First-principles data

hexagonal Dy3AgGeS7 (P6_3) by DFT-r2SCAN => atomic volume 20.8 Å^3/atom
Cd0.5Zn0.5TiO3 (R-3), random solid solution by DFT-r2SCAN => atomic volume 11.1 Å^3/atom
BaPdSn3 (I4mm) by DFT-r2SCAN => atomic volume 27.3 Å^3/atom
rhombohedral MgCN2 (R-3m) by DFT-r2SCAN => atomic volume 10.9 Å^3/atom
ThCr2Si2-type BaRu2As2 (I4/mmm) by DFT-r2SCAN => atomic volume 21.5 Å^3/atom
pyrochlore Bi2Sn2O7 by DFT-r2SCAN => atomic volume 13.6 Å^3/atom
Hf0.5Ti0.5N (Fm-3m), random alloy by DFT-r2SCAN => atomic volume 10.6 Å^3/atom
monoclinic V4As3 (C2/m) by DFT-r2SCAN => atomic volume 15.5 Å^3/atom; vs expt.: volume 15.09 Å³/atom (diffraction)
Sc1.25Hf3.75Ga3 (P6_3/mcm), random solid solution by DFT-r2SCAN => atomic volume 19.8 Å^3/atom
hexagonal Zr2N2S (P6_3/mmc) by DFT-r2SCAN => atomic volume 14.6 Å^3/atom; vs expt.: volume 14.47 Å³/atom (diffraction)
Cu2ZnSnS4 (I-42m) by DFT-r2SCAN => atomic volume 19.8 Å^3/atom; vs expt.: Cu2ZnSnS4 (I-4): volume 20.02 Å³/atom (293 K, diffraction)
Sc0.5Ga0.5TaO4 (P2/c), random solid solution by DFT-r2SCAN => atomic volume 11.1 Å^3/atom
RhAl0.233In0.767 (Pm-3m), random alloy by DFT-r2SCAN => atomic volume 15.8 Å^3/atom
cubic Cu6InO8 (Fm-3m) by DFT-r2SCAN => atomic volume 12.7 Å^3/atom
tetragonal SrAg2V4O12 (P4/nbm) by DFT-r2SCAN => atomic volume 14.6 Å^3/atom
CuGa0.5Al0.5Se2 (I-42d), random solid solution by DFT-r2SCAN => atomic volume 21.7 Å^3/atom
monoclinic PTeS3 (P2_1/c) by r2SCAN+rVV10 => atomic volume 26.5 Å^3/atom
B0.031Al0.969P (F-43m), random solid solution by DFT-r2SCAN => atomic volume 20.2 Å^3/atom
rhombohedral CrF3 (R-3c) by r2SCAN+U => atomic volume 11.6 Å^3/atom
Ba3VPO8 (R-3m), random alloy by DFT-r2SCAN => atomic volume 15.3 Å^3/atom
Sr0.381Ba0.619TiO3 (Pm-3m), random alloy by DFT-r2SCAN (remark: The cell didn't keep the structure that is given, since the atoms of one kind of site moved 0.11 Å together, so its values are those of a distorted form) => atomic volume 12.6 Å^3/atom
rhombohedral ScHfN2 (R-3m) by DFT-r2SCAN => atomic volume 11.5 Å^3/atom
Ta0.5Nb0.5FeP (Pnma), random solid solution by DFT-r2SCAN => atomic volume 12.5 Å^3/atom
monoclinic SnV2Br6 (C2/m) by r2SCAN+U+rVV10 => atomic volume 28.7 Å^3/atom
tetragonal Co2O(PO4) (I4_1/amd) by DFT-r2SCAN => atomic volume 10.7 Å^3/atom
Zn0.5Ni0.5TiO3 (R-3), random solid solution by r2SCAN+U => atomic volume 10.2 Å^3/atom
rhombohedral Bi6TeO12 (R-3) by r2SCAN+rVV10 => atomic volume 15.3 Å^3/atom
litharge (PbO) by r2SCAN+rVV10 => atomic volume 19.8 Å^3/atom; vs expt.: volume 19.67 Å³/atom (182 K, diffraction)
Nb1.75V0.25O5 (C2/c), random solid solution by DFT-r2SCAN => atomic volume 11.9 Å^3/atom
monoclinic CrTiS4 (C2/m) by r2SCAN+rVV10 => atomic volume 18.2 Å^3/atom
tetragonal CuTe (P4/nmm) by r2SCAN+rVV10 => atomic volume 22.7 Å^3/atom; vs expt.: CuTe (Pmmn): volume 21.37 Å³/atom (diffraction)
Al0.508Ni0.492 (Fm-3m), random solid solution by DFT-r2SCAN => atomic volume 12.3 Å^3/atom